Simulation summary

Calculations on Sr$_2$ZrPbO$_6$ in Fm$\bar{3}$m with GGA-PBE yield a G$_{VRH}$ of 60.89 GPa, an E$_{VRH}$ of 158.5 GPa, a second-order elastic constant C$_{11}$ of 265.7 GPa, a second-order elastic constant C$_{12}$ of 67.18 GPa, a second-order elastic constant C$_{44}$ of 43.42 GPa and a highest Gamma-point phonon wavenumber of the calculated cell of 775.5 1/cm.
With MACE-MPA-0 (machine-learned potential), we obtain for Pd$_4$Te$_7$Se in R3 a G$_{VRH}$ of 22.33 GPa, an E$_{VRH}$ of 59.26 GPa, a highest Gamma-point phonon wavenumber of the calculated cell of 142.9 1/cm, an enthalpy of mixing ΔH$_{mix}$ from the Pa$\bar{3}$ end members PdSe$_2$ and PdTe$_2$ of 1.953 meV/atom, an isotropic Poisson ratio (VRH) of 0.327 and a polycrystalline longitudinal elastic wave velocity v$_l$ of 3.315 km s⁻¹.
Calculations on Cs$_2$CaHgF$_6$ in Fm$\bar{3}$m with SevenNet-l3i5 (machine-learned potential) yield a G$_{VRH}$ of 16.85 GPa, an E$_{VRH}$ of 44.97 GPa, a highest Gamma-point phonon wavenumber of the calculated cell of 438.4 1/cm and an enthalpy of mixing ΔH$_{mix}$ from the Pm$\bar{3}$m end members CsHgF$_3$ and CsCaF$_3$ of 11.40 meV/atom.
Calculations on Ba2WTeO8 in I-4 with MACE-MPA-0 (machine-learned potential) yield a G$_{VRH}$ of 24.44 GPa, an E$_{VRH}$ of 64.27 GPa, a highest Gamma-point phonon wavenumber of the calculated cell of 848.3 1/cm, an enthalpy of mixing ΔH$_{mix}$ from the I41/a end members BaWO$_4$ and BaTeO$_4$ of 3.627 meV/atom, an isotropic Poisson ratio (VRH) of 0.315 and a polycrystalline longitudinal elastic wave velocity v$_l$ of 4.031 km s⁻¹.
With PET-OMAD-S (machine-learned potential), we obtain for Sn$_3$SiGe$_2$C$_6$ in Cm a G$_{VRH}$ of 100.9 GPa, an E$_{VRH}$ of 248.1 GPa, a highest Gamma-point phonon wavenumber of the calculated cell of 755.5 1/cm and an enthalpy of mixing ΔH$_{mix}$ from the R3m end members SnSiC$_2$ and SnGeC$_2$ of -1.882 meV/atom.
Calculations on wolframite InTaO4 in P2/c with GGA-PBEsol yield a G$_{VRH}$ of 71.01 GPa, an E$_{VRH}$ of 188.3 GPa, an isotropic Poisson ratio (VRH) of 0.326, a polycrystalline longitudinal elastic wave velocity v$_l$ of 5.776 km s⁻¹, an aggregate shear-wave velocity V$_S$ of 2.934 km s⁻¹ and a Debye temperature from elastic constants of 426.8 K.
With MACE-MPA-0 (machine-learned potential), we obtain for Ge$_4$TeS$_3$ in Pm$\bar{3}$m a G$_{VRH}$ of 34.27 GPa, an E$_{VRH}$ of 87.51 GPa, a highest Gamma-point phonon wavenumber of the calculated cell of 165.7 1/cm, an isotropic Poisson ratio (VRH) of 0.277, a polycrystalline longitudinal elastic wave velocity v$_l$ of 4.790 km s⁻¹ and an aggregate shear-wave velocity V$_S$ of 2.662 km s⁻¹.
Calculations on cubic BaSnO3 in Pm-3m with RPBE+D3 yield a G$_{VRH}$ of 86.53 GPa, an E$_{VRH}$ of 211.4 GPa, a second-order elastic constant C$_{11}$ of 239.5 GPa, a second-order elastic constant C$_{12}$ of 69.85 GPa, a second-order elastic constant C$_{44}$ of 87.69 GPa and an isotropic Poisson ratio (VRH) of 0.221. As measured, it has a shear modulus of 99.9 GPa (ceramic, 298 K, 95% dense), a Young's modulus of 244 GPa (powder, ultrasonic pulse-echo) and a Poisson's ratio of 0.22 (cubic, ceramic).
With GFN1-xTB (tight binding), we obtain for SnSi6C7 in R3m a G$_{VRH}$ of 125.7 GPa, an E$_{VRH}$ of 312.0 GPa, a second-order elastic constant C$_{11}$ of 397.3 GPa and a second-order elastic constant C$_{12}$ of 127.0 GPa.
Calculations on Pb$_3$SiGe$_2$C$_6$ in P31m with PET-MAD-S 1.6+D3(BJ) (machine-learned potential) yield a G$_{VRH}$ of 82.34 GPa, an E$_{VRH}$ of 202.6 GPa, a highest Gamma-point phonon wavenumber of the calculated cell of 778.8 1/cm and an enthalpy of mixing ΔH$_{mix}$ from the P3m1 end members PbSiC$_2$ and PbGeC$_2$ of -4.263 meV/atom.
Calculations on Si$_{10}$C$_8$SnGe in P1 with PET-OMat-S (machine-learned potential) yield a G$_{VRH}$ of 108.7 GPa, an E$_{VRH}$ of 263.4 GPa, a highest Gamma-point phonon wavenumber of the calculated cell of 882.6 1/cm and an enthalpy of mixing ΔH$_{mix}$ from the Cm end members Si$_5$C$_4$Ge and Si$_5$C$_4$Sn of 2.376 meV/atom.
Calculations on CoNi$_2$Fe in P4/mmm with PET-OMat-S (machine-learned potential) yield a G$_{VRH}$ of 91.85 GPa, an E$_{VRH}$ of 237.0 GPa, a highest Gamma-point phonon wavenumber of the calculated cell of 277.0 1/cm, an enthalpy of mixing ΔH$_{mix}$ from the Pm$\bar{3}$m end members Ni$_3$Fe and Co$_3$Fe of -10.38 meV/atom, an isotropic Poisson ratio (VRH) of 0.290 and a polycrystalline longitudinal elastic wave velocity v$_l$ of 5.952 km s⁻¹.